Calculated properties

| Formula | Symmetry | Case | Method | Remark | Result | observed |
|---|---|---|---|---|---|---|
| ordered Ge0.5Si0.5O2 | Cmmm, No. 65 | sheared by +4.5% between the [001] and [010] axes | DFT-PBE | - | strain energy E_s 8.324 meV/atom; tangential stress 6.675 GPa | - |
| CeMg | Pm-3m, No. 221 | +2.4% uniaxial deformation along [001], cell otherwise fixed | DFT-PBE | doubtful | electronic density of states near the Fermi level (within about 0.2 eV) 3.018 states/eV per atom | - |
| Sc2GaN3 | P-3m1, No. 164 | - | DFT-PBEsol | without LO-TO splitting | highest optical phonon frequency at Γ 647 cm-1 | - |
| CaMg2Sb2 | P-3m1 | - | SevenNet-l3i5+D3(BJ) (machine-learned potential) | - | polycrystalline shear modulus in the Voigt-Reuss-Hill approximation 20.35 GPa; modulus of elasticity (Hill average) 52.83 GPa; elastic modulus C11 74.13 GPa; elastic modulus C12 36.16 GPa; elastic modulus C13 28.12 GPa; elastic modulus C33 62.63 GPa | - |
| BaTaNb2O6 | Amm2 | - | DFT-r2SCAN | - | electronic density of states near the Fermi level (within about 0.2 eV) 0.271 states/eV per atom | - |
| GeAs2S2Te2 | I-4m2, No. 119 | - | SevenNet-0 (machine-learned potential) | - | average volume per atom 25 Å³/atom | - |
| cubic double perovskite ScPb2SbO6 | - | - | HSEsol | - | calculated VBM–CBM gap 3.8 eV | - |
| hcp Co | P63/mmc, No. 194 | uniaxial strain ∥ [0001]: +2% | DFT-PBEsol | - | ⟨ε_⊥⟩ -0.399 % | - |
| MgCr2O4 | Cmc21, No. 36 | uniaxial strain ∥ [001]: +1% | vdW-DF-C09 | - | maximum local spin moment 2.565 μB | unstrained MgCr2O4 (I41/amd): ordered moment 1.63 μB (for Cr, neutron powder diffraction) |
| fcc Pt | - | - | DFT-PBE | - | density 20.75 g/cm3; ⟨d_NN⟩ 2.805 Å; length of lattice vector a 3.967 Å; average nearest-neighbor distance at the 12-coordinate Pt site 2.805 Å | density 21.5 g/cm³ (cubic, 298 K), a = 3.92 Å (fcc) |
| CoNiSn | P3m1, No. 156 | - | DFT-r2SCAN | - | magnetic moment 0.4 Bohr magnetons per atom | - |
| ordered Zr0.2Ti0.8N | Immm, No. 71 | biaxially strained by +2% in the (001) plane | WC | - | electronic density of states near the Fermi level (within about 0.2 eV) 0.441 states/eV per atom | - |
| SnCdS2 | P4/mmm, No. 123 | - | PET-MAD-S 1.6 (machine-learned potential) | - | lowest zone-centre optic mode frequency (negative when imaginary) -72.97 cm-1 | - |
| monoclinic Na2CO3 | - | biaxially strained by -1.2% in the (001) plane | DFT-PBE | - | lowest zone-centre optic mode frequency (negative when imaginary) -80.47 cm-1; orientationally averaged electronic relative permittivity ε_r,∞ 2.329; orientationally averaged refractive index in the long-wavelength limit 1.526 | unstrained Na2CO3 (C2/m): refractive index 1.535 (powder) |
| antifluorite Rb2Te | Fm-3m, No. 225 | - | DFT-r2SCAN | without LO-TO splitting | highest optical phonon frequency at Γ 83 cm-1 | - |
| Sr3Al3Si2TaO14 | P321, No. 150 | - | SevenNet-l3i5+D3(BJ) (machine-learned potential) | - | average volume per atom 13 Å³/atom | - |